## cubic SnNi3 (Fm-3m), at 4 GPa
LAK results
electronic DOS in a window of about ±0.2 eV centered on the Fermi energy: 0.664 states/eV per atom
avg. Fermi velocity v_F: 4.902 10⁵ m/s

## tetragonal Ga2In3Sb4As (I-4m2)
PET-OMat-S (machine-learned potential) results
G_Hill: 21.67 GPa
Young's modulus E in the Hill approximation: 55.24 GPa
stiffness matrix element C11: 73.89 GPa
stiffness matrix element C12: 17.39 GPa
stiffness matrix element C13: 31.33 GPa
stiffness matrix element C33: 59.40 GPa

## orthorhombic Cs3H2F (Fmmm)
SevenNet-0 (machine-learned potential) results
V/N: 32 Å3/atom

## triclinic C8H12N4 (P-1), [001] axis strained by +2.4%, remaining dimensions unchanged
r²SCAN+D3(BJ) results
calculated band gap E_g: 3.4 eV

## cubic InNiCuMg (F-43m)
PBEsol results
stiffness matrix element C44: 79.50 GPa
Poisson's ratio (Voigt–Reuss–Hill average): 0.320
v_L (polycrystal): 4.771 km/s
v_t (polycrystal): 2.454 km/s
θ_D from the mean sound velocity: 333.6 K

## orthorhombic Ag3ZnLaSi2 (Amm2)
SevenNet-l3i5 (machine-learned potential) results
remark: without LO-TO splitting
highest-frequency Γ mode without LO–TO splitting: 363 1/cm

## tetragonal GaPO4 (I41/a), at 6 GPa
HSE06 results
V/N: 10 Å3/atom
experimental value: GaPO4 (P3121) at ambient pressure: volume = 12.60 Å³/atom (173 K, diffraction)

## orthorhombic Rh2Ru2WNb (Imm2)
HSEsol results
V/N: 15 Å3/atom

## LaKF4 (P4/mmm), on the lattice of LaAgF4
PBEsol results
remark: doubtful
conduction-band effective mass: 4.08 m0

## InGa7Se5S3 (P3m1), -4.5% biaxial strain in the (0001) plane
r²SCAN+D3(BJ) results
V/N: 22 Å3/atom

## tetragonal Ni5PdPtCo (P4/mmm), ε_[110] = -0.5%, uniaxial
SevenNet-l3i5 (machine-learned potential) results
V/N: 12 Å3/atom

## triclinic ZrTeSe (P1), P1 chemical order, 54% hetero-pairs
vdW-DF3-opt1 results
remark: doubtful: it includes the strain energy of another functional's geometry
formation enthalpy: -1.0 eV atom⁻¹

## CsY2F7 (Cmmm)
r2SCAN results
conduction-band effective mass: 0.57 m0

## tetragonal Cd5FeY (P4/mmm), keeping the YFeIn5 lattice
PBEsol results
mean NN distance: 2.843 angstrom
average first-shell bond length around the Cd site: 3.109 angstrom

## orthorhombic GaZnY (Imm2)
PBEsol results
calculated band gap E_g: 0.0 eV

## orthorhombic CoCu2Se3 (Pmmn)
PBEsol results
electronic DOS in a window of about ±0.4 eV centered on the Fermi energy: 0.689 states/eV per atom

## tetragonal Ni9Pt2Co (P4/mmm), ε_[100] = +1.6%, uniaxial
r2SCAN results
unit cell dimension c: 10.56 angstrom
theoretical density: 11.73 g/cm^3
mean NN distance: 2.489 angstrom
shortest Pt nearest-neighbour distance: 2.546 angstrom
longest Pt bond length in the first coordination shell: 2.583 angstrom
avg. transverse strain ε_T: -0.569 %

## CoPtCu5 (Cm), +2% biaxial strain in the (001) plane, other dimensions held
EAM (force field) results
strain energy: 8.927 meV/atom
average in-plane normal stress (+ tensile, − compressive): 5.582 GPa

## GeCl3 (R-3), at 2 GPa
evGW0@r²SCAN results
calculated lowest direct band-gap energy E_dir: 6.915 eV
median of the energy distribution of optical transitions: 12.23 eV

## monoclinic PtCoZr2Si2 (C2/m)
PET-OMat-S (machine-learned potential) results
formation enthalpy: -0.9 eV atom⁻¹

## trigonal Mo2NbSi3C6 (P3m1)
PET-OMat-S (machine-learned potential) results
V/N: 12 Å3/atom

## monoclinic AgNiCo2 (P21/m)
PBEsol+DMFT results
maximum dynamically screened moment of a d shell in the paramagnetic state: 1.186 μ_B
largest instantaneous d-electron local moment: 1.706 μ_B
m*/m_band: 3.111

## rhombohedral CrTi2ScO6 (R3)
r2SCAN results
remark: doubtful
formation enthalpy: -3.1 eV atom⁻¹

## WZ AlAs, ε_[0001] = -1%, uniaxial
rVV10 results
calculated band gap E_g: 1.5 eV
experimental value: unstrained AlAs (F-43m): band gap = 2.16 eV